At the GW (G0W0 from PBE) level, monoclinic InGaN2 (Cm) (shear strain of +5.4% between the [100] and [010] directions) shows a calculated lowest direct band-gap energy E_dir of 0.926 eV. Experimentally, In0.5Ga0.5N (alloy, wurtzite, P63mc) has a band gap of 1.75 eV (film, 295 K, optical absorption). At the PW91 level, tetragonal Ba2HfReO6 (P4/mmm) shows a density of states within about 0.2 eV of the Fermi energy of 0.263 states/eV per atom. According to revPBE, CdZnO2 (P3m1) (-0.75% biaxial strain in the (0001) plane) (remark: doubtful: the gap is so narrow that the bands may be crossed or inverted) has a calculated bandgap of 0.10 eV. At the rigid-ion Morse (force field) level, orthorhombic ZrSi3O8 (Fmm2) (ε_[001] = -1%, uniaxial) shows a strain energy of 0.513 meV per atom and a uniaxial normal stress (compression negative) of -0.751 GPa. At the Stillinger-Weber (force field) level, CdHgSe2 (P-4m2) shows a cell volume per atom of 27.9 A^3/atom. According to PW91, tetragonal PbZrO3 (P4mm) (+1% isotropic strain within the (001) plane) has a calculated lowest direct band-gap energy E_dir of 2.612 eV. According to GGA-PBEsol, NbW2Si6 (C222) (+2% uniaxial strain along [100]) has a cell volume per atom of 13.8 A^3/atom. According to GGA-PBEsol, a sheet of Ge2CO2 (+3% biaxial strain in its plane) has a strain energy of 17.64 meV per atom and an average in-plane stress (tensile positive) of 4.777 N/m. At the GGA-PBE level, tetragonal KLaSn2O6 (P4/mmm) (+2% (110) biaxial strain, out-of-plane dimension fixed) shows a mean NN distance of 2.234 angstrom, a shortest La nearest-neighbour distance of 2.744 angstrom and a first-shell La bond distance (max.) of 2.948 angstrom. According to WC, half-Heusler MnPtSn has a magnetic moment of 1.18 μ_B/atom. Measurements on it find a saturation moment per atom of 1.17 μB (C1b). According to GGA-PBE, NaCl-type CdS has a cell volume per atom of 20.7 A^3/atom. In experiments on CdS (F-43m), the volume is 24.81 Å³/atom (diffraction). At the PET-MAD-S 1.6 (machine-learned potential) level, monoclinic Li2Ga2Se3S (Cm) (+2% (001) biaxial strain, out-of-plane dimension fixed) shows a strain energy of 4.169 meV per atom and an avg. in-plane stress (+ = tension) of 1.438 GPa. According to PET-MAD-S 1.6 (machine-learned potential), cubic Pb2ZrSnO6 (Fm-3m) (at a pressure of 5 GPa) has a cell volume per atom of 13.6 A^3/atom. At the WC level, trigonal In2GaAs3 (P3m1) shows a calculated bandgap of 0.00 eV. At the PW91 level, TaWMoNi (F-43m) shows a calculated bandgap of 0.00 eV. At the GGA-PBEsol level, orthorhombic CuInPCl (I212121) (+1% isotropic strain within the (001) plane) shows a first-shell P bond distance (max.) of 2.477 angstrom. According to GGA-PBE, tetragonal KLaRu2S6 (P4/mmm) (remark: doubtful) has a magnetic moment of 0.31 μ_B/atom. According to GGA-PBE, tetragonal In2AlP2Sb (I-4m2) (lattice fixed to that of In2AlAs2Sb) (remark: without LO-TO splitting) has a top zone-centre optical mode of 338 1/cm. At the GGA-PBEsol level, HfZrO4 (Pc) (at 4 GPa) shows a cell volume per atom of 11.2 A^3/atom. At the r²SCAN level, tetragonal SiSn (I-4m2) shows a density of states within about 0.2 eV of the Fermi energy of 0.377 states/eV per atom and a mean Fermi speed of 12.87 10⁵ m/s. According to GGA-PBE, hexagonal BaFe6Ni3As5 (P63/mmc) has a highest spin moment of any atom of 2.050 μ_B. According to GGA-PBE, rhombohedral InWAs3 (R-3c) has a density of states within about 0.2 eV of the Fermi energy of 0.494 states/eV per atom. According to PET-MAD-S 1.6+D3(BJ) (machine-learned potential), monoclinic PbGeF8 (C2/m) has a formation energy from the elements of -2.28 eV atom⁻¹. At the vdW-DF-cx level, tetragonal TaGeSi (I4mm) (lattice fixed to that of WGeSi) shows a N(E_F) of 0.267 states/eV per atom and a mean Fermi speed of 8.207 10⁵ m/s. According to GGA-PBE, rhombohedral In4GaAs2Sb3 (R3m) (+2% isotropic strain within the (001) plane) has a (001) out-of-plane strain of -1.154 %. According to PET-MAD-S 1.6+D3(BJ) (machine-learned potential), Mo2S3Se (P3m1) (+3.6% uniaxial strain along [1-100], other dimensions held) has a strain energy of 14.58 meV per atom and a uniaxial normal stress (compression negative) of 6.768 GPa. At the GGA-PBE level, rhombohedral Sb (R-3m) (-1% biaxial strain in the (10-10) plane) shows a cell parameter along the c axis of 11.36 angstrom, a mass density of 6.445 g cm⁻³, a mean NN distance of 2.945 angstrom, a shortest Sb nearest-neighbour distance of 2.945 angstrom, a first-shell Sb bond distance (max.) of 2.966 angstrom and a (10-10) out-of-plane strain of 0.772 %. Experimentally, unstrained Sb (R-3m) has a = 4.31, c = 11.279 Å (powder, 298 K). Experimentally, unstrained Sb (α, R-3m) has a density of 6684 kg/m³ (293 K). At the MACE-MPA-0 (machine-learned potential) level, triclinic Ta4O5S5 (P-1) (remark: doubtful: it relaxed to a cell whose proportions differ from the given one's by over 8%) shows a cell volume per atom of 23.1 A^3/atom. According to MACE-MPA-0 (machine-learned potential), orthorhombic W2MoS6O3 (Cmmm) (at a pressure of 2 GPa) has a cell volume per atom of 22.3 A^3/atom. According to GGA-PBE, orthorhombic RbLiTa2O6 (Amm2) has a formation energy from the elements of -2.61 eV atom⁻¹. According to GGA-PBEsol, monoclinic HfZrTiN3 (C2/m) (+1% (001) biaxial strain, out-of-plane dimension fixed) has a density of states within about 0.4 eV of the Fermi energy of 0.318 states/eV per atom, a strain energy of 4.110 meV per atom and an avg. in-plane stress (+ = tension) of 6.144 GPa. According to r²SCAN, tetragonal KNa2PS4 (I-42m) (remark: without LO-TO splitting) has a top zone-centre optical mode of 535 1/cm.